CdSe (space group P42/mnm)
functional: r²SCAN+D3(BJ)-ATM
volume per atom: 30 Å³ per atom
measured: CdSe (P63mc): volume 28.05 Å³/atom (diffraction)

Bi4Pb2ZnHg (space group I-4, #82)
functional: HSE06 hybrid DFT
volume per atom: 38 Å³ per atom